{"compound": "KBa7Hf8N16", "space_group": "#38", "method": "r²SCAN", "volume [Å³/atom]": 18}
{"compound": "Hf4Zr16O37S", "space_group": "#1", "method": "r²SCAN", "volume [Å³/atom]": 12}
{"compound": "NbO(AsO4)", "space_group": "#9", "method": "r²SCAN", "volume [Å³/atom]": 14}
{"compound": "In8AlAs9", "space_group": "#36", "method": "r2SCAN+rVV10", "volume [Å³/atom]": 27}
{"compound": "SrCa2N2", "space_group": "#60", "method": "r2SCAN+U", "volume [Å³/atom]": 19}
{"compound": "Lu3Th7Pt7Au3Pb7Sn3", "space_group": "R3m", "method": "r2SCAN+rVV10", "volume [Å³/atom]": 26}
{"compound": "YCu2ScTeSe3", "space_group": "#156", "method": "HSE", "volume [Å³/atom]": 24}
{"compound": "NaInHfTeSe6", "space_group": "#5", "method": "r2SCAN+rVV10", "volume [Å³/atom]": 27}
{"compound": "CsTb5S8", "space_group": "#12", "method": "r2SCAN+rVV10", "volume [Å³/atom]": 27}
{"compound": "SrRh6As4", "space_group": "#187", "method": "r²SCAN", "volume [Å³/atom]": 16, "measured": "volume 15.66 Å³/atom (diffraction)"}
{"compound": "NaTaMoO6", "space_group": "#15", "method": "HSE", "volume [Å³/atom]": 14}
{"compound": "BaSrHfGeO6", "space_group": "#216", "method": "r²SCAN", "volume [Å³/atom]": 13}
{"compound": "Ti15WO32", "space_group": "#69", "method": "r2SCANh", "volume [Å³/atom]": 10}
{"compound": "CoZr16Br31", "space_group": "R3m", "method": "r2SCAN+rVV10", "volume [Å³/atom]": 25}
{"compound": "Ge2MoN4", "space_group": "#194", "method": "r²SCAN", "volume [Å³/atom]": 11}
{"compound": "Hf5CuGe3", "space_group": "#193", "method": "r²SCAN", "volume [Å³/atom]": 18}
{"compound": "CuNbMoO6", "space_group": "#4", "method": "r²SCAN", "volume [Å³/atom]": 12}
{"compound": "Fe2Rh3Zn", "space_group": "#164", "method": "r²SCAN", "volume [Å³/atom]": 13}
{"compound": "Cu2NiGe", "space_group": "#123", "method": "r²SCAN", "volume [Å³/atom]": 12}
{"compound": "PtZnGe", "space_group": "#216", "method": "r2SCAN+rVV10", "volume [Å³/atom]": 17}
{"compound": "GdPaSn2V8O28", "space_group": "#2", "method": "r²SCAN", "volume [Å³/atom]": 17}
{"compound": "Ta4Nb3WSi16", "space_group": "P222", "method": "r²SCAN", "volume [Å³/atom]": 14}
{"compound": "SnS2", "space_group": "#163", "method": "r2SCAN+rVV10", "volume [Å³/atom]": 24}
{"compound": "Zr2MnFeSi2", "space_group": "#26", "method": "r²SCAN", "volume [Å³/atom]": 16}